r2SCAN meta-GGA gives PdCu4 (I4/m) (+0.75% [001] uniaxial strain) a theoretical band gap Eg of 0.00 eV.

BLYP gives ScO2 (C2/m) (+3% uniaxial strain along [100]) a lowest q = 0 optical phonon frequency ν_opt (minus sign if imaginary) of 185.4 1/cm.

Measurements on unstrained SiC (3C, F-43m) find a smallest direct gap of 5.8 eV (X5v-X1c critical point transition, assigned with band calculation, reflectivity). vdW-DF-C09 predicts that 15R-SiC (R3m) (+1.6% biaxial strain in the (11-20) plane) has a theoretical min. direct gap of 3.074 eV.

DFT-LDA gives MnFe2Zn4 (R-3m) a net spin moment of 0.85 Bohr magnetons per atom.

DFT (PBEsol) predicts that CdHgZnS3 (Imm2) has a mean atomic volume of 22.9 A^3/atom.

DFT (PBEsol) predicts that SrMgNH (R3m) (remark: doubtful) has a hole effective mass (harmonic mean over directions) of 1.756 m_0.

DFT (PBEsol) gives SrCaSn3O8 (Cm) (remark: without LO-TO splitting) a highest Γ-point phonon frequency of 603 1/cm.

In the lab, unstrained AuSn (P63/mmc) shows a volume of 22.35 Å³/atom (diffraction). WC predicts that NiAs-type AuSn ((0001) in-plane biaxial strain of +2.4%) has a mean atomic volume of 23.4 A^3/atom.

r2SCAN meta-GGA gives CaIn4Sb2 (R-3m) a ΔHf of -0.18 eV/atom.

r2SCAN meta-GGA gives BaCo2B2 (I4/mmm) a ρ_calc of 6.160 g/cm^3, an average nearest-neighbor distance of 2.226 angstrom, an a-axis length of 3.625 angstrom, a c lattice constant of 11.36 angstrom and a mean distance d_avg of the 4 nearest atoms from the Co site of 1.951 angstrom.

SOGGA predicts that WSiO4 (I41md) (cell parameters taken from RuWO4) has a near-Fermi-level density of states (DOS, window half-width ≈ 0.4 eV) of 0.583 states/eV per atom.

r2SCAN meta-GGA predicts that Zr6Ga2FeN3 (C2/m) (remark: without LO-TO splitting) has a highest Γ-point phonon frequency of 512 1/cm.

PET-OMAD-S (machine-learned potential) predicts that ZrRuC (P-62m) has a bulk elastic modulus of 254 GPa.

SevenNet-l3i5+D3(BJ) (machine-learned potential) predicts that BiOF (bismuth oxyfluoride) (P3m1) (remark: without LO-TO splitting) has a highest Γ-point phonon frequency of 340 1/cm.

TPSS gives Ag2PbSnS2Se2 (C2) a ΔHf of -0.29 eV/atom.

r2SCANh predicts that In3NP2 (P63mc) has a theoretical min. direct gap of 0.197 eV.

r2SCAN meta-GGA gives Ru2IrSi3 (P4/mmm) a theoretical band gap Eg of 0.00 eV.

r2SCAN meta-GGA gives Pd3PtPb4 (Pm) (on the lattice of Pd3PtSn4) (remark: without LO-TO splitting) a highest Γ-point phonon frequency of 174 1/cm.

mBEEF predicts that Hf2ZrSe4S2 (Cm) has a ΔHf of -1.43 eV/atom.

r2SCAN meta-GGA predicts that BaLaCl5 (C2/c) (remark: without LO-TO splitting) has a highest Γ-point phonon frequency of 251 1/cm.

PET-MAD-S 1.6 (machine-learned potential) gives Sn6S3TeSe2 (Cm) a mean atomic volume of 27.8 A^3/atom.

HSE06 hybrid DFT gives BaSrTlTaO6 (F-43m) a ΔHf of -2.44 eV/atom.

HSE06 hybrid DFT predicts that MgHfPtZn (F-43m) ((001) in-plane biaxial strain of +1.5%) has a near-Fermi-level density of states (DOS, window half-width ≈ 0.2 eV) of 0.362 states/eV per atom, a mean Fermi velocity ⟨vF⟩ of 5.029 10⁵ m/s, a strain energy Es of 2.919 meV/atom and a mean in-plane stress σ∥ (positive = tensile) of 1.875 GPa.

r2SCAN meta-GGA gives ordered Sc0.5In0.5N (R-3m) (+2.4% (0001) biaxial strain, out-of-plane dimension fixed) an average nearest-neighbor distance of 2.315 angstrom, a shortest bond length from Sc to its first coordination sphere of 2.298 angstrom and a maximum first-shell Sc–neighbour separation r_max of 2.298 angstrom.